{"formula": "LuGe2TaO8", "sg": "I-4", "xc": "hybrid DFT (HSE06)", "calculated smallest valence-to-conduction band gap at the same k-point [eV]": 5.222}
{"formula": "cubic perovskite CsO3Ta", "xc": "DFT (r2SCAN)", "calculated smallest valence-to-conduction band gap at the same k-point [eV]": 2.268}
{"formula": "cubic LiRhSnZr", "sg": "F-43m, no. 216", "case": "(001)-plane biaxial strain: -0.75%", "xc": "LDA (VWN)", "calculated smallest valence-to-conduction band gap at the same k-point [eV]": 1.725}
{"formula": "tetragonal CdMgO4Zn2", "sg": "P-42m, no. 111", "xc": "evGW0@r2SCAN", "calculated smallest valence-to-conduction band gap at the same k-point [eV]": 2.541}
{"formula": "hexagonal CK", "sg": "P-62m, no. 189", "xc": "hybrid DFT (HSE06)", "calculated smallest valence-to-conduction band gap at the same k-point [eV]": 4.915}
{"formula": "hexagonal CFLaO3", "sg": "P-62m, no. 189", "xc": "hybrid DFT (HSE06)", "calculated smallest valence-to-conduction band gap at the same k-point [eV]": 7.031}
{"formula": "trigonal AlGaSTe", "sg": "P3m1, no. 156", "case": "(0001)-plane biaxial strain: -1.6%", "xc": "DD-r2SCANH", "calculated smallest valence-to-conduction band gap at the same k-point [eV]": 1.952}
{"formula": "B2AsSb", "sg": "R3m", "xc": "DD-r2SCANH", "calculated smallest valence-to-conduction band gap at the same k-point [eV]": 1.823}
{"formula": "orthorhombic SSi", "sg": "Cmc21, no. 36", "case": "(010)-plane biaxial strain: +1%", "xc": "PBEsol+D3(BJ)", "calculated smallest valence-to-conduction band gap at the same k-point [eV]": 0.921}
{"formula": "BaCu2GeS3Se", "sg": "P1", "case": "+1% biaxial strain in the (100) plane", "xc": "rVV10", "calculated smallest valence-to-conduction band gap at the same k-point [eV]": 0.885}
{"formula": "cubic BaF6Sn", "sg": "Fm-3m, no. 225", "case": "(001)-plane biaxial strain: +1.6%", "xc": "SCAN", "calculated smallest valence-to-conduction band gap at the same k-point [eV]": 6.603}
{"formula": "tetragonal AgCsH2I4", "sg": "I422, no. 97", "xc": "TPSSh", "calculated smallest valence-to-conduction band gap at the same k-point [eV]": 1.794}
{"formula": "Th4N4BrF3", "sg": "I4mm", "xc": "DFT (r2SCAN)", "calculated smallest valence-to-conduction band gap at the same k-point [eV]": 3.316}
{"formula": "monoclinic AgAl2BrO3", "sg": "Cm, no. 8", "xc": "hybrid DFT (HSE06)", "calculated smallest valence-to-conduction band gap at the same k-point [eV]": 1.955, "Hill-averaged shear modulus G_H [GPa]": 21.88, "E_Hill [GPa]": 58.90, "VRH Poisson's ratio": 0.346, "speed of sound (longitudinal, polycrystalline) [km/s]": 4.559, "S-wave velocity of the polycrystalline material [km/s]": 2.211}
{"formula": "cubic AuBaCaSb", "sg": "F-43m, no. 216", "xc": "hybrid DFT (HSE06)", "calculated smallest valence-to-conduction band gap at the same k-point [eV]": 1.244}
{"formula": "alpha-ZnP2", "sg": "P43212", "case": "+4.5% shear strain between [001] and [100]", "xc": "DD-r2SCANH", "calculated smallest valence-to-conduction band gap at the same k-point [eV]": 2.346, "experimental value": "unstrained ZnP2 (P43212): smallest direct gap 2.46 eV (at an unstated temperature)"}
{"formula": "AgAlSiSe4", "sg": "I-4", "xc": "DD-RSH-CAM", "calculated smallest valence-to-conduction band gap at the same k-point [eV]": 3.653}
{"formula": "trigonal AgCl3Mg", "sg": "P-31m, no. 162", "case": "biaxially strained by +2.4% in the (11-20) plane, cell otherwise fixed", "xc": "hybrid DFT (HSE06)", "calculated smallest valence-to-conduction band gap at the same k-point [eV]": 4.615}
{"formula": "cubic double perovskite InNbO6Pb2", "xc": "hybrid DFT (HSE06)", "calculated smallest valence-to-conduction band gap at the same k-point [eV]": 3.722}
{"formula": "Li2BaTiO4", "sg": "I-42m", "case": "+1.5% uniaxial strain along [001], other dimensions held", "xc": "DFT-PBEsol", "calculated smallest valence-to-conduction band gap at the same k-point [eV]": 4.616}
{"formula": "rutile O2Sn", "case": "(100)-plane biaxial strain: -1.2%", "xc": "r2SCAN0", "calculated smallest valence-to-conduction band gap at the same k-point [eV]": 4.530, "E_strain [meV atom⁻¹]": 3.419, "average in-plane stress (tensile positive) [GPa]": -3.898, "experimental value": "unstrained O2Sn (P42/mnm): band gap 3.6 eV (300 K, optical)"}
{"formula": "rhombohedral CdSe2Te3Zn4", "sg": "R3m, no. 160", "case": "in the CdZn4S2Te3 lattice", "xc": "DFT (r2SCAN)", "calculated smallest valence-to-conduction band gap at the same k-point [eV]": 1.219}
{"formula": "antifluorite Mg2Si", "case": "applied [001]–[110] shear of +1.5%", "xc": "hybrid DFT (HSE06)", "calculated smallest valence-to-conduction band gap at the same k-point [eV]": 2.516, "experimental value": "unstrained Mg2Si (Fm-3m): smallest direct gap 2.17 eV"}
{"formula": "tetragonal Ag2AsCuTe4", "sg": "I-4, no. 82", "case": "biaxially strained by +2% in the (110) plane, cell otherwise fixed", "xc": "HISS", "remark": "doubtful", "calculated smallest valence-to-conduction band gap at the same k-point [eV]": 0.561}